Calculated properties

## Th$_{3}$O$_{4}$Te$_{2}$ (space group #139)
r²SCAN+rVV10 results
volume: 20.3 Å³/atom

## SrPtSi$_{4}$O$_{10}$ (space group #130)
HSE06 hybrid DFT results
volume: 13.8 Å³/atom

## Ba$_{3}$TeO$_{6}$ (space group #2)
HSE06 hybrid DFT results
volume: 16.5 Å³/atom

## MnFe5Si4 (space group Cmcm)
r2SCAN meta-GGA results
volume: 11.9 Å³/atom

## CuMg4O5 (space group Pnnm)
HSE06 hybrid DFT results
volume: 9.4 Å³/atom

## TiTaAuB (space group #63)
r2SCAN meta-GGA results
volume: 13.9 Å³/atom

## Mg$_{2}$Cu (space group #140)
r2SCAN meta-GGA results
volume: 17.7 Å³/atom
measured: Mg2Cu (Fddd): volume = 18.22 Å³/atom (diffraction)

## Dy$_{3}$Os (space group #62)
r2SCAN meta-GGA results
volume: 26.3 Å³/atom